Simulation summary

| Formula | Space group | Case | experimental value | Method | Remark | Result |
|---|---|---|---|---|---|---|
| hexagonal GaSe | P6₃/mmc | - | - | PET-OMAD-S (machine-learned potential) | doubtful: it includes the strain energy of another functional's geometry | total-energy difference E − E_P-6m2 263.9 meV per atom |
| cubic Co₉S₈ | Fm-3m | +2% (001) biaxial strain | unstrained Co9S8 (Fm-3m): band gap 0 eV (metallic, no gap) | r²SCAN | - | theoretical band gap 0.00 eV |
| PbCd2S3 | Cc | - | - | SevenNet-l3i5 (machine-learned potential) | - | mean atomic volume 28.9 Å³/atom |
| orthorhombic CuInSn₂O₆ | Pmm2 | uniaxial strain ε = -1.2% along [001] | - | HSE03 | - | theoretical band gap 0.00 eV |
| ZrSe2 | - | sheet, +1.5% uniaxial strain in its plane, at right angles to a shortest lattice vector | - | GFN1-xTB (tight binding) | without LO-TO splitting | highest Γ-point phonon frequency 204 1/cm |
| Mg3Mn4O7 | Immm | -3.6% biaxial strain in the (100) plane | - | GGA-PBEsol | - | lattice parameter a 3.132 Å; unit-cell parameter b 4.107 Å; c lattice constant 20.71 Å; ρ 5.045 g/cm^3; mean NN distance 2.054 Å; shortest Mg–X distance (X in the first shell) 2.053 Å |
| Cu2CoSnSe4 | C2 | +3% biaxial strain in the (001) plane, other dimensions held | - | GGA-PBE | - | theoretical band gap 0.00 eV |
| rhombohedral ordered In₀.₂Al₀.₈P | R3m | - | - | GGA-PBE | - | lattice parameter a 3.954 Å; c lattice constant 48.51 Å; ρ 2.865 g/cm^3; mean NN distance 2.395 Å; shortest Al–X distance (X in the first shell) 2.366 Å; longest Al–neighbour distance in the first coordination sphere 2.409 Å |
| rhombohedral NaAsF₆ | - | - | - | GGA-PBEsol | - | formation energy -2.40 eV atom⁻¹ |
| monoclinic MgZnSi₂O₆ | Cm | +0.5% (100) biaxial strain | - | LDA | - | mean atomic volume 9.8 Å³/atom |
| hexagonal ordered Ca₀.₅Ba₀.₅H₂ | P-6m2 | - | - | PBE+D3(BJ) | - | formation energy -0.48 eV atom⁻¹ |
| Nb4CP3 | Pmmm | at 5 GPa | - | GGA-PBEsol | - | mean atomic volume 14.4 Å³/atom |
| MoSSe | P-6m2 | -0.75% biaxial strain in the (0001) plane | MoSSe (P3m1): highest zone-centre phonon 442 cm⁻¹ (film, 1 layer, 10 K, Raman) | PBE+D3(BJ) | without LO-TO splitting | highest Γ-point phonon frequency 460 1/cm |
| rhombohedral ordered Bi₂S₁.₅Te₁.₅ | R3m | +4.5% (001) biaxial strain | - | PET-MAD-S 1.6+D3(BJ) (machine-learned potential) | - | mean atomic volume 30.9 Å³/atom |
| rhombohedral ordered MnSe₀.₅Te₀.₅ | R3m | ISPIN = 1 | - | GGA-PBEsol | doubtful | electronic density of states near the Fermi level (within about 0.4 eV) 1.599 states/eV per atom |
| 2H-BaMnO₃ | P6₃/mmc | magnetic ordering: ferromagnetic | BaMnO3 (P63/mmc): ordered moment 1.31 μB (for Mn, 1.7 K, neutron powder diffraction) | WC | - | largest local spin magnetic moment μ_spin 2.682 μB |
| cubic K₂NaAsCl₆ | Fm-3m | - | - | PBE+rVV10L | - | effective mass of electrons 0.53 m_0 |
| beta′-TaRu | - | - | - | GGA-PBEsol | - | electronic density of states near the Fermi level (within about 0.2 eV) 1.012 states/eV per atom; average electron speed at the Fermi level 4.799 10⁵ m/s |
| Li2BiVO6 | R3 | - | - | GGA-PBE | - | theoretical band gap 1.15 eV |
| rhombohedral ordered Mg₀.₆₂₅Zn₀.₃₇₅Se | R3m | - | - | GGA-PBE | - | formation energy -0.86 eV atom⁻¹ |
| tetragonal Mg₂PdZn | P4/mmm | +1% [001] uniaxial strain, lateral dimensions fixed | - | revTPSS | - | electronic density of states near the Fermi level (within about 0.2 eV) 0.307 states/eV per atom |
| rhombohedral Ga₄AlPAs₄ | R3m | -2% (0001) biaxial strain | - | SevenNet-0+D3(BJ) (machine-learned potential) | - | E_strain 7.042 meV per atom; mean in-plane stress (negative in compression) -2.549 GPa |
| cubic SrBaHf₂O₆ | Fm-3m | - | - | GGA-PBE | - | effective mass of electrons 0.46 m_0 |
| wurtzite MgTe | - | +2.4% (11-20) biaxial strain | - | r²SCAN+rVV10 | - | E_strain 7.081 meV per atom; mean in-plane stress (negative in compression) 1.450 GPa |
| PbSnSeTe | P4/mmm | -2% uniaxial strain along [110] | - | PET-OMat-S (machine-learned potential) | - | mean atomic volume 31.3 Å³/atom |
| rhombohedral In₂GaAlP₄ | R3m | under an applied pressure of 1 GPa | - | r²SCAN | - | dilatation ΔV/V -1.253 % |
| trigonal MnFeCo₄Ni₂ | P3m1 | +1% (0001) biaxial strain | - | WC | - | total magnetic moment per atom 1.09 μB/atom |
| monoclinic Pt₂AuAg | P2/m | +0.75% (001) biaxial strain | - | GGA-PBE | - | electronic density of states near the Fermi level (within about 0.2 eV) 0.543 states/eV per atom; E_strain 1.805 meV per atom; mean in-plane stress (negative in compression) 2.230 GPa |
| VW3S7Se | P3m1 | - | - | rev-vdW-DF2 | - | electronic density of states near the Fermi level (within about 0.4 eV) 0.175 states/eV per atom; degree of spin polarisation around EF -17.81 %; largest local spin magnetic moment μ_spin 0.687 μB |
| monoclinic Ir₃Al₄ | C2/m | - | - | GGA-PBE | - | electronic density of states near the Fermi level (within about 0.2 eV) 0.436 states/eV per atom |
| PtNiSi4 | R-3m | - | - | GGA-PBE | - | electronic density of states near the Fermi level (within about 0.4 eV) 0.271 states/eV per atom |
| monoclinic ordered Mg₀.₂₅Zn₀.₇₅O | Cm | - | - | SevenNet-l3i5 (machine-learned potential) | - | mean atomic volume 12.4 Å³/atom |